First-principles data

When BaNiGe [P4/nmm, No. 129] is calculated with DFT-PBEsol (remark: doubtful), the intraband plasma frequency ω<sub>p</sub> (E ∥ c) is 1.689 eV.
When BaLaNi2As2 [P-3m1] is calculated with DFT-r2SCAN (remark: doubtful), the intraband plasma frequency ω<sub>p</sub> (E ∥ c) is 0.777 eV.
We ran DFT-r2SCAN on Nb<sub>2</sub>C [P-3m1, No. 164] (remark: doubtful) and found that its intraband plasma frequency ω<sub>p</sub> (E ∥ c) is 3.292 eV.
We ran DFT-PBEsol on Ti3Sn [I4/mmm] (remark: doubtful) and found that its intraband plasma frequency ω<sub>p</sub> (E ∥ c) is 2.990 eV and its ρ<sub>0</sub> × λ (∥ c) is 13.56 10⁻¹⁶ Ω m².
When Zr<sub>2</sub>Ti<sub>3</sub>Al [R-3m, No. 166] is calculated with DFT-PBEsol (remark: doubtful), the intraband plasma frequency ω<sub>p</sub> (E ∥ c) is 3.087 eV and the ρ<sub>0</sub> × λ (∥ c) is 12.04 10⁻¹⁶ Ω m².
When Ga2AlN2P [P3m1] is calculated with DFT-PBEsol (remark: doubtful), the intraband plasma frequency ω<sub>p</sub> (E ∥ c) is 1.777 eV.
When CoPdO<sub>2</sub> [R-3m, No. 166] (using the RhPdO<sub>2</sub> cell parameters) is calculated with DFT-PBEsol (remark: doubtful: two programs disagree under PBEsol), the intraband plasma frequency ω<sub>p</sub> (E ∥ c) is 0.810 eV and the ρ<sub>0</sub> × λ (∥ c) is 97.18 10⁻¹⁶ Ω m². In experiments on unstrained CoPdO2 (R-3m), the plasma energy is 0.285 eV (single crystal, along c, 295 K, polarized reflectance).
We ran BEEF-vdW on RhPdZnAl [P4mm] (remark: doubtful) and found that its intraband plasma frequency ω<sub>p</sub> (E ∥ c) is 4.811 eV.
We ran DFT-PBEsol on TiP [R3m, No. 160] (remark: doubtful) and found that its intraband plasma frequency ω<sub>p</sub> (E ∥ c) is 1.578 eV and its ρ<sub>0</sub> × λ (∥ c) is 56.67 10⁻¹⁶ Ω m².
When SrPtZn2 [R3m] is calculated with vdW-DF (remark: doubtful), the intraband plasma frequency ω<sub>p</sub> (E ∥ c) is 3.429 eV and the ρ<sub>0</sub> × λ (∥ c) is 22.74 10⁻¹⁶ Ω m².
When SrPt<sub>2</sub>As<sub>2</sub> [I4/mmm, No. 139] is calculated with DFT-r2SCAN (remark: doubtful), the intraband plasma frequency ω<sub>p</sub> (E ∥ c) is 4.075 eV.
We ran DFT-r2SCAN on Ba2NiCuAs2 [P-6m2] (remark: doubtful) and found that its intraband plasma frequency ω<sub>p</sub> (E ∥ c) is 0.202 eV.